{"formula": "Ag2Li2Ta3NbO12", "sg": "R3", "xc": "SevenNet-0 (machine-learned potential)", "remark": "without LO-TO splitting", "top zone-centre optical mode [cm-1]": 890}
{"formula": "ordered Si0.5Ge0.5", "sg": "Pmma, #51", "case": "uniaxial strain ∥ [001]: +3.6%, transverse dimensions constant", "xc": "Tersoff (force field)", "remark": "without LO-TO splitting", "top zone-centre optical mode [cm-1]": 484, "measured": "Si0.5Ge0.5 (diamond-type random alloy, Fd-3m): highest zone-centre phonon 490 cm⁻¹ (film, 300 K, Raman scattering)"}
{"formula": "In2NSb", "sg": "P-4m2, #115", "xc": "LDA", "remark": "without LO-TO splitting", "top zone-centre optical mode [cm-1]": 407}
{"formula": "2H graphite (C)", "case": "(0001) in-plane biaxial strain of -0.5%", "xc": "rev-vdW-DF2", "remark": "without LO-TO splitting", "top zone-centre optical mode [cm-1]": 1596, "measured": "unstrained C (hexagonal graphite, P63/mmc): highest zone-centre phonon 1588 cm⁻¹ (298 K, E1u mode, infrared-active, infrared reflectance)"}
{"formula": "GaAl6PAs6", "sg": "Imm2, #44", "xc": "GFN1-xTB (tight binding)", "remark": "without LO-TO splitting", "top zone-centre optical mode [cm-1]": 408}
{"formula": "KTl2AsO4", "sg": "I-42m", "xc": "LDA", "remark": "without LO-TO splitting", "top zone-centre optical mode [cm-1]": 735}
{"formula": "Na3NbO8", "sg": "I-42m, #121", "xc": "MACE-MPA-0 (machine-learned potential)", "remark": "without LO-TO splitting", "top zone-centre optical mode [cm-1]": 854}
{"formula": "CdHgZnTe3", "sg": "Imm2, #44", "xc": "PET-OMat-S (machine-learned potential)", "remark": "without LO-TO splitting", "top zone-centre optical mode [cm-1]": 164}
{"formula": "zinc-blende AlP", "sg": "F-43m", "case": "-2.4% biaxial strain in the (110) plane", "xc": "GFN1-xTB (tight binding)", "remark": "without LO-TO splitting", "top zone-centre optical mode [cm-1]": 400, "measured": "unstrained AlP (zincblende, F-43m): zone-centre TO phonon 54.5 meV"}
{"formula": "Fe4Co3Pd", "sg": "Im-3m, #229", "xc": "EAM (force field)", "remark": "without LO-TO splitting", "top zone-centre optical mode [cm-1]": 322}
{"formula": "NiAl2", "sg": "Immm", "case": "-2.4% biaxial strain in the (001) plane, other dimensions held", "xc": "r2SCAN", "remark": "without LO-TO splitting", "top zone-centre optical mode [cm-1]": 476}
{"formula": "TiSiO4", "sg": "Cmmm, #65", "xc": "MACE-MPA-0+D3(BJ) (machine-learned potential)", "remark": "without LO-TO splitting", "top zone-centre optical mode [cm-1]": 853}
{"formula": "ordered W0.5Mo0.5", "sg": "Cmme, #67", "xc": "r2SCAN", "remark": "without LO-TO splitting", "top zone-centre optical mode [cm-1]": 255}
{"formula": "BaZrO2Se", "sg": "P4/mmm, #123", "case": "external pressure of 2.5 GPa", "xc": "PBEsol", "remark": "without LO-TO splitting", "top zone-centre optical mode [cm-1]": 350}
{"formula": "ordered Si0.5Sn0.5", "sg": "C2/c, #15", "case": "(001) in-plane biaxial strain of +1%, no out-of-plane cell relaxation", "xc": "GFN1-xTB (tight binding)", "remark": "without LO-TO splitting", "top zone-centre optical mode [cm-1]": 495}
{"formula": "LaAu", "sg": "Cmcm, #63", "case": "external pressure of 2 GPa", "xc": "WC", "remark": "without LO-TO splitting", "top zone-centre optical mode [cm-1]": 141}